We ran SG4 on Ga4V2Sc [I4/mmm] and found that its DOS near EF (about ±0.2 eV) is 0.519 states/eV per atom. We ran DFT (r2SCAN) on Ga3P2Sb [I-4m2] (ε_biax = +1.6% in the (001) plane) and found that its κl,avg (300 K) is 26.18 W/mK, its lattice contribution to the thermal conductivity normal to the c axis at room temperature is 30.00 W/mK and its mean κ_lat of the monoisotopic crystal at room temperature is 27.07 W/mK. We ran vdW-DF-C09 on CaNa2GeCl6 [R3] (remark: without LO-TO splitting) and found that its ω_max(Γ) is 247 cm-1. When Zn2IBr3 [P-4m2] is calculated with AM05 (remark: doubtful: it includes the strain energy of another functional's geometry), the enthalpy of formation is -0.22 eV/atom. We ran DFT (r2SCAN) on InGaSrS4 [P4/nbm] and found that its enthalpy of formation is -1.28 eV/atom. When Hf3MgN4 [Pm-3m] is calculated with BEEF-vdW, the ν (Hill average) is 0.205, the longitudinal wave velocity of the polycrystalline aggregate is 6.569 km/s, the transverse sound velocity vt of the polycrystalline aggregate is 4.000 km/s and the elastic-constant Debye temperature TD is 584.3 K. We ran DFT (r2SCAN) on Al2Co3Ge2 [Immm] (ε_biax = -1% in the (100) plane) and found that its DOS near EF (about ±0.2 eV) is 0.420 states/eV per atom, its elastic strain energy is 2.446 meV atom⁻¹ and its average in-plane stress (σxx + σyy)/2 (tensile > 0) is -3.019 GPa. When Na5Ga2 [R-3m] is calculated with DFT (r2SCAN), the mass per unit volume is 2.380 g/cm³, the mean NN distance is 2.930 Å, the lattice constant a is 5.358 Å, the lattice parameter c is 21.42 Å and the ⟨d⟩ from the Ga site to its 14 NNs is 3.407 Å. We ran r²SCAN+SOC on cadmium silicon diphosphide (CdSiP2) [I-42d] (remark: doubtful: it includes the strain energy of another functional's geometry) and found that its enthalpy of formation is -0.29 eV/atom. Experimentally, it has a formation enthalpy of -108.8 kJ/mol. When Ag2TeS [Cmc21] is calculated with DFT (LDA), the computed energy band gap is 0.00 eV. When Zr2Co3Al [R-3m] is calculated with hybrid DFT (HSE06), the average volume per atom is 14.1 Å3/atom. We ran vdW-DF3-opt2 on Sr2AuSb [P4/mmm] and found that its lowest zone-center optical phonon frequency (negative if imaginary) is 30.41 cm-1. We ran DFT (r2SCAN) on CdGaInO4 [R3m] (lattice fixed to that of InGaZnO4) and found that its mean NN distance is 1.969 Å and its ⟨d⟩ from the Cd site to its 4 NNs is 2.093 Å. When Be2TeO [Cm] is calculated with HLE17, the harmonic mean of the directional hole effective masses is 0.763 m0. We ran AM05 on WRu2Ni [P4/mmm] and found that its lowest zone-center optical phonon frequency (negative if imaginary) is 110.8 cm-1. We ran DFT-PBEsol on ScAuFr2Br2Cl4 [I4/mmm] and found that its computed energy band gap is 2.04 eV. We ran hybrid DFT (HSE06) on Ga5CoLa [P4/mmm] and found that its bulk elastic modulus is 86 GPa. We ran PBEsol+DMFT on V4CP2N [P-3m1] and found that its largest long-lived d-shell local moment in the paramagnetic state is 0.238 μ_B, its largest equal-time local magnetic moment of any d shell is 1.819 μ_B and its quasiparticle mass renormalization is 1.283. When ramsdellite-type titanium(IV) oxide (P = 20 GPa) is calculated with HISS, the average volume per atom is 8.6 Å3/atom. Experimentally, TiO2 (Pnma) at ambient pressure has a volume of 11.43 Å³/atom (diffraction). When Zn3Mg2S5 [I4/mmm] is calculated with DFT-PBEsol, the enthalpy of formation is -0.92 eV/atom. We ran GFN1-xTB (tight binding) on In2Al2NP3 [Cm] and found that its maximum phonon frequency at Γ (simulation cell) is 426.4 cm-1 and its ΔE_mix vs. Cm In4NP3 and Cm Al4NP3 is -184.1 meV atom⁻¹. We ran MN12-SX on OsBeGe [I4mm] and found that its computed lowest direct bandgap is 2.136 eV. We ran DFT (r2SCAN) on alpha-rubidium azide and found that its static dielectric constant κ is 5.2. We ran PET-MAD-S 1.6 (machine-learned potential) on Ga2Al2As3Sb [Fmm2] and found that its lowest zone-center optical phonon frequency (negative if imaginary) is 80.74 cm-1, its κl,avg (300 K) is 26.81 W/mK and its mean κ_lat of the monoisotopic crystal at room temperature is 27.29 W/mK. When CsAgHfF6 [P312] is calculated with DFT (r2SCAN), the conduction-band effective mass is 0.69 m0. We ran GAM on NbZr3N4 [Pm-3m] and found that its average volume per atom is 11.9 Å3/atom. We ran hybrid DFT (HSE06) on Sn2YMg [I4/mmm] and found that its enthalpy of formation is -0.47 eV/atom. We ran HSE12s on Co6ZnGaGe4 [P6/mmm] (remark: doubtful: the cell isn't fully relaxed) and found that its average volume per atom is 16.1 Å3/atom. We ran DFT (r2SCAN) on GeSi5C5Sn [P3m1] (+1.6% biaxial strain in the (0001) plane, other dimensions held) and found that its mean NN distance is 1.953 Å, its shortest center-to-vertex distance in the C coordination polyhedron is 1.842 Å and its longest C–X distance (X = first-shell neighbor) is 2.210 Å. When InCdAgS3 [Cm] is calculated with DFT-PBEsol, the average volume per atom is 24.2 Å3/atom. When Hg2Cd3SSe4 [Imm2] is calculated with DFT (r2SCAN), the computed energy band gap is 0.27 eV. We ran hybrid DFT (HSE06) on CuAuYSi2 [I-4m2] (remark: without LO-TO splitting) and found that its ω_max(Γ) is 494 cm-1.